ferric vanadate [#63]
functional: r2SCAN+U
average volume per atom: 11.9 Å3/atom
observed: volume 11.86 Å³/atom (diffraction)